Simulation summary

1. Rb2LiRuBr6 (space group C2/m): HSE06 calculated energy gap 1.95 eV
2. AgAm2Cl8 (space group C2/m): r2SCAN+rVV10 calculated energy gap 0.00 eV
3. (NO2)PF6 (space group Cmmm): HSE06 calculated energy gap 5.57 eV
4. C8H18Cl3O5Pr (space group P-1): HSE06 (remark: 4f levels left out) calculated energy gap 6.54 eV
5. K3Rh2O6 (space group R-3): HSE06 calculated energy gap 0.87 eV
6. Mn5Ir (space group Cmmm): r²SCAN calculated energy gap 0.00 eV
7. Mn3Pt (space group Pmmn): r²SCAN calculated energy gap 0.00 eV; vs expt.: Mn3Pt (cubic L1_2, Pm-3m): band gap 0 eV (metallic, no gap)
8. C11H12ClNO3 (space group P-1): r2SCAN+rVV10 calculated energy gap 2.63 eV
9. Li3YAc2Se6 (space group C2/m): HSE06 calculated energy gap 2.46 eV
10. Zn2Sn3O8 (space group C2/m): HSE06 calculated energy gap 3.28 eV
11. C15H10Br2O (space group P-1): HSE06 calculated energy gap 4.76 eV
12. KLaAu2Sb2 (space group P-3m1): HSE06 calculated energy gap 0.00 eV